1. MgCd$_{2}$ZnSe$_{4}$ in I-4: r²SCAN+D3(BJ) static k value 8.8
2. InSb-I, (110) slab, 11.5 Å thick: HSE03 electron affinity (EA) 3.77 eV [lab value: electron affinity 4.59 eV (single crystal, (110) face, photoelectric threshold minus gap)]
3. LiGaO$_{2}$ in P4/mmm, (110) slab, 8.5 Å thick: PBE theoretical band gap 0.75 eV [lab value: bulk LiGaO2 (Pna21): band gap 5.6 eV (powder, optical band gap)]
4. ordered W$_{0.5}$Mo$_{0.5}$ in Cmmm, (010) slab, 18.0 Å thick: PBE surface energy per unit area 2.99 J m⁻²